Computed values

With WC, we obtain for SrTaO3 [Pm-3m, No. 221] (lattice fixed to that of BaTaO3) a theoretical VBM–CBM gap of 0.00 eV.

Calculations on WMoSe4 [P-6m2] with LDA yield a theoretical VBM–CBM gap of 0.76 eV. In the lab, Mo0.5W0.5Se2 (monolayer, P63/mmc) shows an optical gap of 1.63 eV (monolayer, 12 K, photoluminescence).